Simulation summary

[r²SCAN] orthorhombic Fe1 Mn14 Sn1 in Amm2, orthorhombic: magnetic moment per atom = 3.45 μB per atom
[LDA] cubic Co1 Hf1 Ir1 Sc1 in F-43m, cubic, +1% biaxial strain in the (110) plane: magnetic moment per atom = 0.09 μB per atom
[PBEsol] orthorhombic Co6 Fe1 Pd1 in Cmmm, orthorhombic: magnetic moment per atom = 1.60 μB per atom
[r²SCAN] hexagonal Co1 Fe1 Sn1 in P63/mmc, hexagonal: magnetic moment per atom = 1.26 μB per atom; vs lab value: saturation moment per atom = 0.98 μB (polycrystal, 5 K, SQUID magnetometry)
[r²SCAN] V2Ni12Si7 in P-3, on the lattice of Hf2Ni12Si7: magnetic moment per atom = 0.28 μB per atom
[PBEsol] wurtz-stannite Cu2MnSiSe4: magnetic moment per atom = 0.62 μB per atom
[MVS] orthorhombic Fe4 Ni1 Pt1 in Cmmm, orthorhombic, -0.8% biaxial strain in the (001) plane: magnetic moment per atom = 2.09 μB per atom
[r²SCAN+rVV10] MoPt2S6 in C2/m: magnetic moment per atom = 0.22 μB per atom
[PBEsol+SOC] tetragonal Ni1 Pt3 in P4/mmm, tetragonal (remark: not the ground state): magnetic moment per atom = 0.27 μB per atom
[SCAN] rhombohedral Co3 Ru1 W2 in R-3m, rhombohedral: magnetic moment per atom = 0.84 μB per atom
[PBEsol] rhombohedral F6 Hg1 Rh1 in R-3, rhombohedral: magnetic moment per atom = 0.12 μB per atom
[r²SCAN] tetragonal Am2 Br1 Cl1 O2 in P4mm, tetragonal, +2% biaxial strain in the (100) plane: magnetic moment per atom = 2.00 μB per atom
[HSE06] orthorhombic Al1 Co1 Ru1 Ta1 in Pmmm, orthorhombic: magnetic moment per atom = 0.27 μB per atom
[PBEsol] CoAg in R-3m, spins alternating (0001) planes: magnetic moment per atom = 0.00 μB per atom
[PBEsol] cubic Au1 Eu2 Ge1 in Fm-3m, cubic: magnetic moment per atom = 3.35 μB per atom
[SCAN+rVV10] hexagonal trimanganese silicide (Mn3Si) in P63/mmc, hexagonal (remark: not the ground state): magnetic moment per atom = 1.26 μB per atom
[r²SCAN] orthorhombic Ag2 Cu1 F4 in Cmce, orthorhombic: magnetic moment per atom = 0.14 μB per atom
[HISS] tetragonal Co2 Mg3 Mn1 in P4/mmm, tetragonal (remark: doubtful: it relaxed to a cell whose proportions differ from the given one's by over 8%): magnetic moment per atom = 1.52 μB per atom
[r²SCAN] hexagonal chromium(II) sulfide (CrS) in P63/mmc, hexagonal, +1.2% biaxial strain in the (0001) plane: magnetic moment per atom = 0.00 μB per atom
[r²SCAN] MnCo7 in Fm-3m, at 6 GPa: magnetic moment per atom = 1.96 μB per atom
[WC] tetragonal Fe1 Ni4 Pd4 in I4/mmm, tetragonal: magnetic moment per atom = 0.78 μB per atom
[GAM] trigonal Al2 Fe1 O1 Sn4 in P-3m1, trigonal: magnetic moment per atom = 0.36 μB per atom
[r²SCAN] trigonal Co1 Ga1 O6 Sr1 in P-31c, trigonal (remark: doubtful: two programs disagree under PBEsol): magnetic moment per atom = 0.44 μB per atom
[PBEsol+SOC] rock-salt neptunium monophosphide: magnetic moment per atom = 1.48 μB per atom
[rSCAN] trigonal Ba1 Cl6 Co2 in P-31m, trigonal: magnetic moment per atom = 0.67 μB per atom
[HSE06] rhombohedral Fe2 Sb3 in R-3c, rhombohedral, +0.75% biaxial strain in the (0001) plane: magnetic moment per atom = 1.06 μB per atom
[r²SCAN+rVV10] tetragonal Nb1 Sn1 Ti2 in P42/mmc, tetragonal: magnetic moment per atom = 0.43 μB per atom
[LDA] orthorhombic Co1 Mn1 Pt1 Ti1 in Pmmm, orthorhombic: magnetic moment per atom = 0.47 μB per atom
[vdW-DF-cx] tetragonal Au1 Rh1 V1 in I4mm, tetragonal, on the lattice of NbRhAu: magnetic moment per atom = 0.10 μB per atom
[r²SCAN] rhombohedral Cr3 Fe1 Mo2 in R-3m, rhombohedral, on the lattice of Nb2Cr3Fe: magnetic moment per atom = 0.55 μB per atom
[PBEsol] CrB-type manganese monoboride: magnetic moment per atom = 0.81 μB per atom; vs lab value: saturation moment per atom = 0.77 μB (10 K, vibrating-sample magnetometry)
[PBEsol] triclinic Cr1 F6 Pt1 in P-1, triclinic, spins alternating (001) planes (remark: doubtful): magnetic moment per atom = 0.12 μB per atom